Calculated properties

Li6BN3 (space group #166)
functional: HSE06
formation energy: -0.6 eV per atom

Bi2Sr3 (space group #167)
functional: PBE
magnetic moment: 0.0 μB per atom

Bi2K3O2F5 (space group #139)
functional: r2SCAN
density: 5.46 g/cm³
energy above competing phases: 15 meV/atom
cohesive energy: 3.85 eV/atom

ZnNaSb (space group #129)
functional: r2SCAN
bulk modulus: 34 GPa

OsO4H2 (space group #14)
functional: r2SCAN
density: 6.37 g/cm³
energy above competing phases: 93 meV/atom
cohesive energy: 4.41 eV/atom

AlCuY (space group #189)
functional: r2SCAN
density: 5.22 g/cm³
energy above competing phases: -63 meV/atom
cohesive energy: 4.35 eV/atom
states at Fermi level: 0.60 per eV per atom

V5C2N3 (space group I4/mmm), no spin
functional: r2SCAN
shear modulus: 200 GPa
Young's modulus: 496 GPa

CuSrO2 (space group #63)
functional: r2SCAN+rVV10
computed least direct gap: 1.15 eV
observed: band gap = 1.42 eV (single crystal, 300 K, polarized absorption)